First-principles data

SrPt2CuGa(100) slab (space group I-4m2), 6.3 Å slab | HSE06 | calculated E_gap: 0.00 eV
In2SSe2 (space group C2/m) | HSE06+D3(BJ) | calculated E_gap: 2.01 eV
Zr2Ge, (101)-oriented slab, thickness t ≈ 10 Å | HSE12s | calculated E_gap: 0.00 eV
Fe5Co4Pd (space group P4/m) | HSE06 | calculated E_gap: 0.00 eV
Fe4Co3PtNi2(110) slab (space group P4mm), 4.0 Å slab | HSE06 | calculated E_gap: 0.00 eV
ordered In0.75Ga0.25Te0.75Se0.125S0.125 (space group P1) | PBEsol | calculated E_gap: 0.00 eV
HfZrAg (space group P4/mmm) | r²SCAN+SOC | calculated E_gap: 0.00 eV
rutile chromium(IV) oxide(100) slab (space group P4_2/mnm), 8.8 Å slab | PBEsol | calculated E_gap: 0.00 eV
Ag4AlGaB2S8 (space group C2) | HSE06 | calculated E_gap: 2.99 eV
Cd8S6TeSe (space group Pm) | evGW0@r²SCAN | calculated E_gap: 1.19 eV
fluorite neptunium(IV) oxide(110) slab, 5.6 Å slab | HISS | calculated E_gap: 4.06 eV; vs experiment: NpO2 (Fm-3m): optical gap = 2.85 eV (give or take 0.1, at room temperature, by optical absorption, on an epitaxial film)
MgMnSi(100) slab (space group P4/nmm), 9.5 Å slab | HSEsol | calculated E_gap: 0.00 eV
Ca4ZnAl(110) slab (space group P4/mmm), 10.4 Å slab | HSE06 | calculated E_gap: 0.00 eV
Y3GeTe2(010) slab (space group C2/m), 6.3 Å slab | HSE06 | calculated E_gap: 0.00 eV
CoAu3Cu2Sn6(100) slab (space group C2/m), 19.4 Å slab | HISS | calculated E_gap: 0.00 eV
BaSrPdAg(110) slab (space group F-43m), 10.8 Å slab | HSE06 | calculated E_gap: 0.00 eV